Calculated properties

formula & space group & functional & remark & volume [Å³ per atom] & experiment \\
\hline
Sb2SSe2 & No. 8 & rVV10 & - & 27.2 & - \\
MgPbP2 & No. 122 & PBEsol+D3(BJ) & - & 25.9 & - \\
ordered Hf0.5Zr0.5O2 & No. 88 & LAK & - & 11.5 & - \\
HfTi2Mo9 & Immm & PBEsol & - & 15.6 & - \\
NbIr4Al5 & No. 123 & r²SCAN & - & 14.0 & - \\
Ba4Ga & I4/m & PBEsol & - & 46.8 & - \\
MnFeCo3PtNi2 & No. 10 & HSE06 & - & 12.5 & - \\
LuCuCoP2 & I-4m2 & r²SCAN & - & 13.7 & - \\
Cu2AgAsS4 & No. 5 & r²SCAN & - & 19.5 & - \\
phenacite-type dilithium tungstate & - & r²SCAN & - & 13.5 & volume 13.61 Å³/atom (diffraction) \\
GaAlSTeSe & No. 1 & r²SCAN & - & 26.8 & - \\
La2Co7PtSi2 & No. 12 & MACE-MPA-0 (machine-learned potential) & - & 14.8 & - \\
TiPt3CuAg & No. 6 & EAM (force field) & doubtful: it relaxed to a cell whose proportions differ from the given one's by over 8% & 14.8 & - \\
TaWMo2 & No. 71 & r2SCAN+SOC & - & 16.2 & - \\
ZrTi3Ni4Ge4 & No. 215 & HSE06 & - & 15.2 & - \\
Sr5N2SeS & No. 8 & PBEsol & - & 25.2 & - \\